Bi2Sb2SeTe5 in R3m, -0.75% biaxial strain in the (0001) plane by PBE+D3(BJ) -> energy relative to the unstrained cell 0.801 meV/atom, mean in-plane stress, positive in tension -0.543 GPa
Ga3AsSb2 in I-4m2 by r2SCAN meta-GGA -> density 5.458 g/cm³, mean distance to the nearest neighbour 2.572 Å, lattice constant a 4.236 Å, lattice constant c 17.89 Å, mean distance from the Ga site to its 4 nearest neighbours 2.591 Å
Sn3SSe5, sheet by RPBE -> calculated band gap 0.9 eV
A-type Sc2O3 by r2SCAN meta-GGA -> mean electron effective mass 0.93 m_e
AuAgIn3 in C2 by MACE-MPA-0 (machine-learned potential) -> shear modulus (Hill average) 7.49 GPa, Young's modulus (Hill average) 21.20 GPa
Zn4SSeTe2 in P4/mmm by SevenNet-l3i5 (machine-learned potential) -> elastic constant C44 25.25 GPa, Poisson's ratio (Hill average) 0.311, longitudinal speed of sound in a polycrystal 3.850 km/s, transverse speed of sound in a polycrystal 2.017 km/s, elastic Debye temperature 242.1 K
MgAl3B8 in Fmmm by r2SCAN meta-GGA -> volume 9 Å³/atom
InGa5NSb5 in Pmm2 by PET-OMat-S (machine-learned potential) -> lowest optical phonon at the zone centre (negative if imaginary) -127.6 cm⁻¹
MgS in P6_3mc by DFT-LDA -> calculated smallest direct gap 3.079 eV
MnCuZnAl in P4mm, at 12 GPa by DFT (PBE) -> lattice constant a 2.700 Å, lattice constant c 6.655 Å, density 7.220 g/cm³, mean distance to the nearest neighbour 2.523 Å, shortest distance from Al to its first shell of neighbours 2.520 Å, longest distance from Al to its first shell of neighbours 2.700 Å
Ca2TiGeN4 in I-4, -3% biaxial strain in the (001) plane by DFT (PBEsol) -> mean electron effective mass 0.96 m_e
Ag3As in Pmm2, +2% biaxial strain in the (001) plane, other dimensions held by SCAN -> density of states within about 0.2 eV of the Fermi level 0.304 states/eV per atom, mean Fermi velocity 7.425 10⁵ m/s
Er4GdZn5 in P4/mmm by PBE+U -> lattice constant a 3.550 Å, lattice constant c 17.79 Å
TiAs in P6_3/mmc, -1.5% uniaxial strain along [1-100], other dimensions held by DFT-LDA -> density of states within about 0.2 eV of the Fermi level 0.394 states/eV per atom, energy relative to the unstrained cell 2.469 meV/atom, uniaxial stress, positive in tension -3.311 GPa
CoCuGa3 in P3m1 by r2SCAN meta-GGA -> density of states within about 0.2 eV of the Fermi level 0.273 states/eV per atom
fluorite-type CoSi2 in Fm-3m, +1% uniaxial strain along [111] by GFN1-xTB (tight binding) -> energy relative to the unstrained cell 0.565 meV/atom, uniaxial stress, positive in tension 1.364 GPa
HfZrMoN3 in P3m1, -1.2% biaxial strain in the (0001) plane by DFT-LDA -> volume 11 Å³/atom
wurtzite GaN, +3% biaxial strain in the (11-20) plane, other dimensions held by PET-MAD-S 1.6 (machine-learned potential) (remark: without LO-TO splitting) -> highest zone-center phonon frequency 621 cm-1; vs experiment: unstrained GaN (P63mc): highest zone-centre phonon = 692 cm⁻¹ (300 K, inelastic x-ray scattering)
Ca2SnZrO6 in Fm-3m, on the lattice of Pb2SnZrO6 by r2SCAN+rVV10 -> calculated smallest direct gap 4.127 eV
W3ReO12 in Pmm2 by r2SCAN meta-GGA -> formation energy -2.2 eV/atom
In5PAs2Sb2 in Imm2, +1.5% biaxial strain in the (001) plane by DFT (PBE) -> volume 32 Å³/atom
Sb2SeTe2 in R3m by PBE+D3(BJ) -> formation energy -0.2 eV/atom
In2Al2N3Sb in P3m1, at 1 GPa by rev-vdW-DF2 -> volume 16 Å³/atom
2H-WSe2 in P63/mmc, +0.75% biaxial strain in the (0001) plane by PBE0 -> calculated smallest direct gap 2.748 eV; vs experiment: unstrained WSe2 (P63/mmc): smallest direct gap = 1.62 eV (spectroscopic ellipsometry)